DFT results

orthorhombic Ga4SnO7 (Pmn21, no. 31), Cr_Ga, Wyckoff site 4b, x = 0.24, y = 0.68, z = 0.02, growth conditions minimizing the defect formation energy by r²SCAN with HSE06 band edges (remark: further charges may be stable) => formation energy with Fermi level at valence band top (charge +2) -0.85 eV, formation energy with Fermi level at valence band top (charge +1) -0.48 eV, formation energy with Fermi level at valence band top (charge 0) 1.08 eV, formation energy with Fermi level at valence band top (charge -1) 4.76 eV
monoclinic Cs3NpO2Cl4 (C2/c, no. 15), (001) surface plane, a half-occupied layer of Cs termination above CsOCl, from the bulk band edges by r²SCAN+rVV10 => ionization energy 3.9 eV
cubic BAs (F-43m, no. 216), Be_B–Si_B complex by HSE => net spin moment (charge 0) 0 μB
monoclinic YVF7 (P21/c, no. 14), V/Y site exchange, charge: 0 by r²SCAN+U => energy to exchange two nearby atoms 2.01 eV
scheelite-type SrMoO4 by r²SCAN => volume 15 Å³/atom; vs lab value: volume 14.59 Å³/atom (diffraction)
cubic Pb3SnTe4 (Pm-3m, no. 221), (210) surface plane, Pb2Te2 termination above PbSnTe2, from the bulk band edges by HSE => ionization energy 4.0 eV
tetragonal CuGaSnS4 (I-4, no. 82), (110) surface plane, a half-occupied layer of GaS2 termination above CuSnS2 by r²SCAN => outer atoms move out from slab middle (S) -0.14 Å, outer atoms move out from slab middle (Ga) -0.57 Å
orthorhombic FeSi2, (001) surface plane, Fe termination above 2 Si, from the bulk band edges by HSE => ionization energy 5.2 eV; vs lab value: FeSi2 (β, Cmce): ionisation energy 4.71 eV (n-type film, epitaxial on Si(111), photoelectron threshold)
Zn0.375Mg0.625GeAs2 (I-42d), random alloy by r²SCAN => mean nearest neighbour distances (Zn–As) 2.48 Å, mean nearest neighbour distances (Mg–As) 2.59 Å
monoclinic Cs3Al2Sb3 (P21/m, no. 11), Sb_i by HSE => transition level above valence band (+1/0) 0.66 eV, transition level below conduction band (+1/0) 0.59 eV, transition level above valence band (0/-1) 0.78 eV, transition level below conduction band (0/-1) 0.47 eV
tetragonal NaLi3SiO4 (I41/a, no. 88), V_Na by r²SCAN with HSE06 band edges (remark: further charges may be stable) => zero phonon line (electron capture at charge 0) 4.74 eV, relaxation energy (electron capture at charge 0) 1.47 eV, mean phonon energy (electron capture at charge 0) 77 meV, classical barrier to nonradiative capture (electron capture at charge 0) 1.83 eV, emission peak if radiative (electron capture at charge 0) 3.28 eV, emission width at 300 K (electron capture at charge 0) 0.83 eV
gamma-Y2Si2O7, Zr_Y by r²SCAN with HSE06 band edges => transition level above valence band (+1/0) 5.31 eV, transition level below conduction band (+1/0) 1.42 eV, transition level above valence band (0/-1) 6.48 eV, transition level below conduction band (0/-1) 0.24 eV
VS (P63/mmc), (11-20) surface, ending in S over V, from the bulk band edges by r²SCAN => electron affinity 3.7 eV
sulvanite-type Cu3VSe4, (111) surface plane, V termination above 3 Se and, on the other side, 3 Cu termination above Se by r²SCAN => mean surface energy 0.61 J/m², mean tensile surface stress averaged over directions 0.3 N/m
glaserite-type K3HoV2O8, (01-12) surface plane, O termination above KO, from the bulk band edges by r²SCAN (remark: 4f levels left out) => electron affinity 3.0 eV
orthorhombic CoRu (Pmma, no. 51), (100) surface plane, CoRu termination above CoRu by r²SCAN => work function 4.9 eV